Simulation summary

Crystal  Space group  Case  Theory  Remark  Result  observed
T′-phase La2CuO4  -  under biaxial strain of +3% in the (110) plane  PET-MAD-S 1.6 (machine-learned potential)  -  strain energy Es 20.62 meV atom⁻¹; mean in-plane normal stress in the tension-positive convention 7.499 GPa  -
ZrTi5O6  No. 189  -  r²SCAN  -  theoretical Eg 0.00 eV  -
ZrWO4  No. 7  -  HSE  doubtful  theoretical Eg 0.30 eV  -
InAlBP3  Pmn21  -  LDA  -  heat of formation -0.22 eV per atom  -
Sn2OFBr  No. 67  [010], [001] shear strain component = +1.8%  LDA  -  theoretical Eg 1.33 eV  -
MgCd3O4  No. 215  +1.5% uniaxial deformation along [110], cell otherwise fixed  HSE  -  ⟨dNN⟩ 2.076 Å; minimum first-shell coordination distance d_min of O 1.997 Å; maximum first-shell bond length around oxygen 2.207 Å  -
Mn3Ga2Al  No. 65  -  r²SCAN  -  maximum first-shell bond length around gallium 2.709 Å  -
ZrTaSe2Te2  No. 156  -  LDA  -  heat of formation -0.83 eV per atom  -
Co7Al  No. 225  under uniaxial strain of +0.75% in the [001] direction  LDA  -  net magnetization 1.16 μ_B/atom  -
Na2CN2  C2/m  -  r²SCAN  -  lowest zone-center optical phonon frequency (negative if imaginary) 135.0 cm-1; ε∞ (isotropic average) 2.636; isotropically averaged refractive index n(λ → ∞) 1.624  -
Mn4C5  No. 87  -  GGA-PBEsol  -  average DOS within approximately ±0.2 eV of the Fermi level 0.766 states/eV per atom; spin polarisation in the vicinity of the Fermi level -43.23 %; largest atomic spin magnetic moment 0.662 μB  -
MgBe2ZnSeS3  No. 8  -  r²SCAN  -  ε∞ (isotropic average) 4.945; isotropically averaged refractive index n(λ → ∞) 2.224  -
Sc2SSe2  No. 166  -  rVV10  -  bulk elastic modulus 39 GPa  -
Co2NiAl  No. 123  at 6 GPa  BEEF-vdW  -  volume per atom 11.2 A^3/atom  -
Y2H2Se3S  No. 6  -  HSE06+D3  -  volume per atom 24.2 A^3/atom  -
FrBa2F5  No. 139  -  HSE  doubtful  directional harmonic mean hole mass ⟨1/mh*⟩⁻¹ 1.320 m_e  -
ReRh2  No. 63  ε_biax = +2% in the (010) plane, all other strains zero  HSE  -  average DOS within approximately ±0.2 eV of the Fermi level 0.480 states/eV per atom; strain energy Es 27.36 meV atom⁻¹; mean in-plane normal stress in the tension-positive convention 15.24 GPa  -
Pt5GaP  No. 123  -  GGA-PBEsol  -  average DOS within approximately ±0.2 eV of the Fermi level 0.158 states/eV per atom  -
Ge2As2S2Te3  No. 160  -  rVV10  -  heat of formation -0.08 eV per atom  -
Ta2NbPt3Al6  No. 65  -  PET-OMat-S (machine-learned potential)  doubtful: the cell and its end members may not have kept one structure  energy of mixing ΔE_mix (reference states: NbPtAl2 and TaPtAl2, both in space group P4/mmm) -0.184 meV atom⁻¹  -
BeZnCd4S6  No. 8  -  HSE12s+SOC  -  theoretical Eg 2.82 eV  -
HfZrTiSeS5  No. 8  -  r²SCAN  -  directional harmonic mean hole mass ⟨1/mh*⟩⁻¹ 0.314 m_e  -
Ga  No. 166  at 1 GPa  r²SCAN  -  average DOS within approximately ±0.4 eV of the Fermi level 0.216 states/eV per atom  -
V2Ru  No. 164  -  MACE-MPA-0 (machine-learned potential)  -  polycrystalline shear modulus in the Voigt-Reuss-Hill approximation 94.45 GPa; polycrystalline Young's modulus (Hill) 251.2 GPa; elastic stiffness constant C11 361.7 GPa; elastic stiffness constant C12 174.6 GPa; elastic stiffness constant C13 194.1 GPa; elastic stiffness constant C33 369.1 GPa  -
AuIrSe2  No. 166  -  GGA-PBEsol  -  heat of formation -0.15 eV per atom  -
beta-Cu2HgI4  No. 121  -  MACE-MPA-0+D3(BJ) (machine-learned potential)  -  lowest zone-center optical phonon frequency (negative if imaginary) 32.11 cm-1  -
TlCuS  No. 129  -  rVV10  -  heat of formation -0.30 eV per atom  formation enthalpy = -88.31 kJ/mol, or -0.3051 eV/atom (298 K, EMF of cells with a Cu+ solid electrolyte)
Si-III  -  under uniaxial strain of -1.5% in the [001] direction  MACE-MPA-0 (machine-learned potential)  -  volume per atom 18.3 A^3/atom  unstrained Si (Ia-3): volume = 18.26 Å³/atom (diffraction)
CrW2Ni9  No. 164  -  MACE-MPA-0 (machine-learned potential)  -  volume per atom 11.8 A^3/atom  -
Ti3C2Ta  No. 194  -  SCAN+rVV10  -  theoretical Eg 0.00 eV  -
Y3PTe2  No. 164  -  r²SCAN  -  ρ0λ along c 22.04 10⁻¹⁶ Ω m²  -
Ba2Ca2As2O  No. 139  -  GGA-PBEsol  -  volume per atom 26.2 A^3/atom  -